First-principles data

[OFR2] Mn2FeCo (Pmm2), under 4 GPa: density of states within about 0.2 eV of the Fermi level = 1.092 states/eV per atom, mean Fermi velocity = 2.847 10⁵ m/s
[HSE12s] Ag3Si (P63/mmc): density of states within about 0.2 eV of the Fermi level = 0.225 states/eV per atom
[WC] GaSc2Au (Fm-3m): density of states within about 0.2 eV of the Fermi level = 0.871 states/eV per atom
[HSE] Heusler FeCo2Ge (Fm-3m), uniaxial strain ε = +1.6% along [111]: density of states within about 0.2 eV of the Fermi level = 0.118 states/eV per atom, spin polarisation near the Fermi level = 99.56 %, largest spin moment on one atom = 3.313 μB, energy relative to the unstrained cell = 2.817 meV/atom, uniaxial stress, positive in tension = 4.781 GPa
[vdW-DF3-opt1] YNiC2 (Amm2): density of states within about 0.2 eV of the Fermi level = 0.321 states/eV per atom, mean Fermi velocity = 3.490 10⁵ m/s
[r²SCAN] L12 Fe3Ge, -3% [111] uniaxial strain, lateral dimensions fixed: density of states within about 0.2 eV of the Fermi level = 0.419 states/eV per atom, mean Fermi velocity = 5.049 10⁵ m/s, spin polarisation near the Fermi level = 8.03 %, largest spin moment on one atom = 2.694 μB, uniaxial stress, positive in tension = -10.38 GPa [experimental value: unstrained Fe3Ge (Pm-3m): ordered moment 2.2 μB (for Fe, magnetization and Mossbauer spectroscopy)]
[r²SCAN] Ba2NiCd (R3m): density of states within about 0.2 eV of the Fermi level = 0.839 states/eV per atom, mean Fermi velocity = 3.024 10⁵ m/s
[HSE] CoPtNiAl3 (P4mm): density of states within about 0.2 eV of the Fermi level = 0.234 states/eV per atom
[HISS] In (I4/mmm): density of states within about 0.2 eV of the Fermi level = 0.363 states/eV per atom, mean Fermi velocity = 18.30 10⁵ m/s
[GGA-PBEsol] Y2SbSe (R-3m): density of states within about 0.2 eV of the Fermi level = 0.384 states/eV per atom, mean Fermi velocity = 6.303 10⁵ m/s
[r²SCAN] GeSi5C2 (Pmm2), uniaxial strain ε = +3.6% along [100]: density of states within about 0.2 eV of the Fermi level = 0.042 states/eV per atom, energy relative to the unstrained cell = 13.15 meV/atom, uniaxial stress, positive in tension = 7.614 GPa
[r²SCAN] Nb2RuMo (Pmmm): density of states within about 0.2 eV of the Fermi level = 0.709 states/eV per atom, mean Fermi velocity = 4.226 10⁵ m/s, shear modulus (Hill average) = 90.16 GPa, Young's modulus (Hill average) = 239.9 GPa, Poisson's ratio (Hill average) = 0.331, longitudinal speed of sound in a polycrystal = 6.022 km/s
[GGA-PBEsol] La5ScIn2N2 (I4/mmm): density of states within about 0.2 eV of the Fermi level = 0.577 states/eV per atom
[BEEF-vdW] LaIn2Ge2 (P-3m1): density of states within about 0.2 eV of the Fermi level = 0.408 states/eV per atom
[HSE] Nb3Ru4Cu (I4/mmm), (001) in-plane biaxial strain of -3.6% (remark: doubtful): density of states within about 0.2 eV of the Fermi level = 0.195 states/eV per atom
[OFR2] MgTiCuZn (F-43m), under 15 GPa: density of states within about 0.2 eV of the Fermi level = 0.469 states/eV per atom, mean Fermi velocity = 4.524 10⁵ m/s
[HSE] Zr2RhP (Amm2): density of states within about 0.2 eV of the Fermi level = 0.548 states/eV per atom, mean Fermi velocity = 4.381 10⁵ m/s
[HSE] Pt3Zn (I4/mmm): density of states within about 0.2 eV of the Fermi level = 0.811 states/eV per atom, mean Fermi velocity = 3.509 10⁵ m/s
[r2SCAN+SOC] PdAgZnIn (F-43m): density of states within about 0.2 eV of the Fermi level = 0.269 states/eV per atom, mean Fermi velocity = 13.06 10⁵ m/s
[r²SCAN] SrPtZn2 (R-3m), constrained to the SrPtAl2 lattice: density of states within about 0.2 eV of the Fermi level = 0.443 states/eV per atom, mean Fermi velocity = 6.223 10⁵ m/s, Drude plasma energy (mean over directions) = 5.261 eV, Drude plasma energy (in the basal plane) = 6.261 eV, Drude plasma energy (along c) = 2.155 eV, resistivity times mean free path, ρλ (mean over directions) = 14.66 10⁻¹⁶ Ω m²
[GGA-PBEsol] ZnZrIrNi (F-43m), on the lattice of MgZrIrNi: density of states within about 0.2 eV of the Fermi level = 0.654 states/eV per atom, mean Fermi velocity = 4.226 10⁵ m/s
[LDA] HfCu2Al (Fm-3m), constrained to the TiCu2Al lattice: density of states within about 0.2 eV of the Fermi level = 0.272 states/eV per atom, mean Fermi velocity = 8.048 10⁵ m/s
[optB88-vdW] HfInSeS (R3m): density of states within about 0.2 eV of the Fermi level = 0.453 states/eV per atom, mean Fermi velocity = 4.918 10⁵ m/s
[vdW-DF-cx] BaCaZnCd (F-43m), constrained to the BaCaZnIn lattice: density of states within about 0.2 eV of the Fermi level = 0.788 states/eV per atom, mean Fermi velocity = 4.031 10⁵ m/s